{"compound": "NbTiN₂", "space_group": "P-6m2", "method": "PET-OMat-S (machine-learned potential)", "lowest optical phonon at the zone centre (negative if imaginary) [cm⁻¹]": 221.6}
{"compound": "GaAl₂N₃", "space_group": "P3m1", "system": "uniaxial [0001] strain of +3%, laterally clamped", "method": "HSE06@PBE", "calculated band gap [eV]": 3.97, "lab value": "GaAl2N3 (alloy, P63mc): band gap 4.87 eV (film, optical transmittance and reflectance)"}
{"compound": "TlInGeCl₃I₃", "space_group": "R3m", "system": "-2% (0001) biaxial strain", "method": "rev-vdW-DF2", "volume [Å³/atom]": 31.4}
{"compound": "AlB7N8", "space_group": "P-6m2", "method": "PBE+D3(BJ)", "volume [Å³/atom]": 9.9}
{"compound": "HfMoSe2Te2", "space_group": "P2/m", "method": "MACE-MPA-0 (machine-learned potential)", "remark": "without LO-TO splitting", "highest zone-center phonon frequency [cm-1]": 205}
{"compound": "Hf₂GeSiO₈", "space_group": "I-4m2", "method": "MACE-MPA-0 (machine-learned potential)", "volume [Å³/atom]": 11.4}
{"compound": "K₂ReF₄Cl₂", "space_group": "P4/mmm", "method": "DFT-PBE", "remark": "doubtful", "density of states within about 0.2 eV of the Fermi level [states/eV per atom]": 0.358}
{"compound": "MoAl₂", "space_group": "P4/mmm", "system": "+0.75% (001) biaxial strain", "method": "EAM (force field)", "lowest optical phonon at the zone centre (negative if imaginary) [cm⁻¹]": -52.19}
{"compound": "Cd₂Zn₃S₄Se", "space_group": "R3m", "system": "-3.6% (0001) biaxial strain", "method": "PET-OMat-S (machine-learned potential)", "energy relative to the unstrained cell [meV/atom]": 20.89, "mean in-plane stress, positive in tension [GPa]": -4.207}
{"compound": "In₅PAs₄", "space_group": "Cm", "system": "-4.5% (001) biaxial strain", "method": "DFT-PBEsol", "volume [Å³/atom]": 26.3}
{"compound": "Sm₂NiSi₄", "space_group": "Cmcm", "method": "DFT-PBE", "formation energy [eV/atom]": -0.51}
{"compound": "CdZnTe₂", "space_group": "P3m1", "system": "at p = 6 GPa", "method": "DFT-PBEsol", "lattice constant a [Å]": 4.254, "lattice constant c [Å]": 7.122, "density [g/cm³]": 6.443, "mean distance to the nearest neighbour [Å]": 2.591, "shortest distance from Cd to its first shell of neighbours [Å]": 2.694, "longest distance from Cd to its first shell of neighbours [Å]": 2.698}
{"compound": "perovskite NaMoO₃", "method": "DFT-r2SCAN", "remark": "doubtful", "density of states within about 0.2 eV of the Fermi level [states/eV per atom]": 0.208}
{"compound": "SiGe", "space_group": "R3m", "method": "DFT-HSE06", "calculated band gap [eV]": 1.03, "lab value": "Si0.5Ge0.5 (alloy, amorphous): optical gap 1.45 eV (film, hydrogenated a-Si,Ge:H, about 50 at.% Ge, glow discharge, Tauc plot)"}
{"compound": "Ge₃Si₃N₈", "space_group": "C2", "method": "DFT-PBEsol", "density [g/cm³]": 4.714, "mean distance to the nearest neighbour [Å]": 1.763, "lattice constant a [Å]": 9.365, "lattice constant b [Å]": 6.638, "lattice constant c [Å]": 6.575, "β of the conventional cell [°]": 134.4}
{"compound": "InGa₂N₃", "space_group": "Imm2", "method": "DFT-r2SCAN", "shear modulus (Hill average) [GPa]": 88.38, "Young's modulus (Hill average) [GPa]": 226.8, "Poisson's ratio (Hill average)": 0.283, "Vickers hardness (empirical estimate) [GPa]": 13.35, "longitudinal speed of sound in a polycrystal [km/s]": 6.714}
{"compound": "Ba₂TiVS₆", "space_group": "P-3m1", "method": "DFT-r2SCAN", "remark": "doubtful: it includes the strain energy of another functional's geometry", "formation energy [eV/atom]": -1.76}
{"compound": "BaSb2O6", "space_group": "P-31m", "system": "-1.2% biaxial strain in the (0001) plane", "method": "PW91", "lowest optical phonon at the zone centre (negative if imaginary) [cm⁻¹]": 89.52}
{"compound": "SrCo₉Ge₄", "space_group": "I4/mcm", "method": "DFT-PBE", "net magnetic moment [μB/atom]": 0.52}
{"compound": "CdP₄", "space_group": "P2₁/c", "method": "DFT-PBEsol", "formation energy [eV/atom]": -0.08}
{"compound": "LiFeN", "space_group": "P63mc", "system": "+1.5% uniaxial strain along [0001]", "method": "DFT-PBE", "remark": "without LO-TO splitting", "highest zone-center phonon frequency [cm-1]": 714}
{"compound": "Ti₂Si₃C₅", "space_group": "R3m", "system": "-1.5% (0001) biaxial strain", "method": "DFT-PBE", "remark": "doubtful", "mean electron effective mass [m_e]": 1.03}
{"compound": "SnSi₅C₂Ge₄", "space_group": "Cm", "system": "uniaxial [100] strain of +0.8%", "method": "PET-MAD-S 1.6 (machine-learned potential)", "energy relative to the unstrained cell [meV/atom]": 0.454, "uniaxial stress, positive in tension [GPa]": 1.010}
{"compound": "TaRuO₄", "space_group": "P2₁/c", "method": "DFT-PBE", "remark": "doubtful", "density of states within about 0.4 eV of the Fermi level [states/eV per atom]": 0.491, "spin polarisation near the Fermi level [%]": -59.08}
{"compound": "La₂MnTiO₆", "space_group": "Fm-3m", "method": "MACE-MPA-0 (machine-learned potential)", "lowest optical phonon at the zone centre (negative if imaginary) [cm⁻¹]": -248.4}
{"compound": "Au₄AgPdSn₆", "space_group": "P3m1", "method": "PET-OMat-S (machine-learned potential)", "formation energy [eV/atom]": -0.22}
{"compound": "Cr₁₂AsP₆", "space_group": "P-6", "method": "DFT-PBE", "lattice constant a [Å]": 8.858, "lattice constant c [Å]": 3.418}
{"compound": "B2 LaZn", "method": "PBEsol+D3(BJ)", "density of states within about 0.2 eV of the Fermi level [states/eV per atom]": 0.958, "mean Fermi velocity [10⁵ m/s]": 4.618}
{"compound": "HfTiS₄", "space_group": "P3m1", "method": "rev-vdW-DF2", "remark": "without LO-TO splitting", "highest zone-center phonon frequency [cm-1]": 347}
{"compound": "Ga₂Al₂Sb₃As", "space_group": "Fmm2", "method": "DFT-PBE", "volume [Å³/atom]": 28.4}
{"compound": "SnSi4Ge5", "space_group": "R3m", "system": "-1% biaxial strain in the (0001) plane", "method": "GFN1-xTB (tight binding)", "volume [Å³/atom]": 23.7}
{"compound": "Pb3HfNb2O9", "space_group": "Cmmm", "system": "-2.4% biaxial strain in the (001) plane", "method": "SevenNet-0 (machine-learned potential)", "energy relative to the unstrained cell [meV/atom]": 17.56, "mean in-plane stress, positive in tension [GPa]": -8.747}